Calculated properties

## cubic barium titanium oxide
PBE results
V/N: 13 Å3/atom
measured: volume 12.86 Å³/atom (diffraction)

## GaN (gallium(III) nitride), (10-10) face, film thickness 11.2 Å
HSE06@PBE results
conduction band minimum below the vacuum level: 3.9 eV
measured: electron affinity 4.06 eV ((10-10) face, scanning tunnelling spectroscopy in vacuum)

## Nb2C (niobium subcarbide) in P-3m1, (10-10) face, film thickness 10.8 Å
PBEsol results
surface energy per unit area: 3.3 J m⁻²

## NiPdSi2 in Pmn21
PBEsol results
V/N: 13 Å3/atom

## FeMo3 in Fm-3m
PBEsol results
V/N: 14 Å3/atom

## AlGaN2 in P3m1
vdW-DF-C09 results
calculated widest gap in the density of states around EF: 2.661 eV
calculated energy gap between occupied and unoccupied states: 2.661 eV

## Al4BiSb3 in Pmm2
PET-MAD-S 1.6 (machine-learned potential) results
V/N: 30 Å3/atom

## HfS4V in P2/m
HSE06 results
maximum spin magnetic moment on a single atom: 1.007 Bohr magnetons